First-principles data

Crystal	Space group	Case	Functional	Remark	Result	expt.
SrTiO3	P63/mmc	+1.2% biaxial strain in the (0001) plane	r²SCAN+D3(BJ)	-	hole effective mass (harmonic mean over directions) 1.509 m₀; energy relative to the unstrained structure 3.589 meV atom⁻¹; direction-averaged in-plane stress σip (positive for tension) 3.846 GPa	-
Ti2TaNbW4	P2/m	-	GGA-PBEsol	-	frequency of the lowest Γ-point optical mode (negative values denote imaginary frequencies) 76.96 cm⁻¹	-
SnSe2	-	2D slab	GGA-PBE	-	CBM effective mass 0.33 m₀	-
In2AsSb	P-4m2	on the lattice of In2PSb	HSE03+SOC	doubtful: the gap is so narrow that the bands may be crossed or inverted	calculated smallest valence-to-conduction band gap at the same k-point 0.085 eV	InAs0.50Sb0.50 (alloy, zinc blende, F-43m): band gap 0.11 eV (film, 5 K, magneto-infrared transmission)
Ta2Nb4CN2	C2, No. 5	uniaxially strained by +1% along [001]	GGA-PBE	-	average volume per atom 14 Å³/atom	-
Ta3AlC2	P6_3/mmc, No. 194	-	GGA-PBE	-	average volume per atom 13 Å³/atom	volume 13.18 Å³/atom (293 K, diffraction)
Ge5Si2C	P3m1, No. 156	-1% equibiaxial strain in (0001)	DFT-LDA	-	cell length a 3.718 Å; lattice parameter c 12.41 Å; theoretical density 4.823 g/cm³; average nearest-neighbor distance ⟨dNN⟩ 2.206 Å; shortest center-to-vertex distance in the Ge coordination polyhedron 2.221 Å; largest Ge–ligand distance in the first coordination shell 2.440 Å	-
orthorhombic MgSiN2	-	+1% equibiaxial strain in (010)	GGA-PBE	-	largest N–ligand distance in the first coordination shell 1.778 Å; perpendicular strain ε⊥ along the (010) normal -0.793 %	-
Rh	P63/mmc	-	GGA-PBEsol	-	N(E) within ~0.2 eV of EF 1.479 states/eV per atom; average vF 4.150 10⁵ m/s	-
BaPbNb2O6	P4/mmm, No. 123	-	WC	-	average volume per atom 13 Å³/atom	-
TiReS2Se2	P3m1, No. 156	-	PBE+D3(BJ)	doubtful	N(E) within ~0.4 eV of EF 0.563 states/eV per atom; DOS spin polarization near EF 12.88 %	-
TaSi2C3	P3m1, No. 156	-	GGA-PBE	-	average volume per atom 12 Å³/atom	-
IrCu	P-6m2, No. 187	-2.25% strain along the [1-100] axis, no transverse cell relaxation	DFT-LDA	-	N(E) within ~0.2 eV of EF 1.143 states/eV per atom; average vF 3.168 10⁵ m/s	-
TaInB4	Pmmm	-	GGA-PBE	-	theoretical density 9.113 g/cm³; average nearest-neighbor distance ⟨dNN⟩ 2.021 Å; cell length a 3.074 Å; b lattice parameter 3.782 Å; lattice parameter c 5.312 Å; avg. NN distance at the In site (12 neighbors) 2.609 Å	-
Sr2PbSnO6	P4/mmm, No. 123	pressure: 5 GPa	HSE	-	calculated E_gap 1.6 eV	-
ScCu3In2O6	C2/m	+2.4% biaxial strain in the (001) plane	GGA-PBEsol	-	largest Cu–ligand distance in the first coordination shell 1.821 Å; perpendicular strain ε⊥ along the (001) normal -1.526 %	-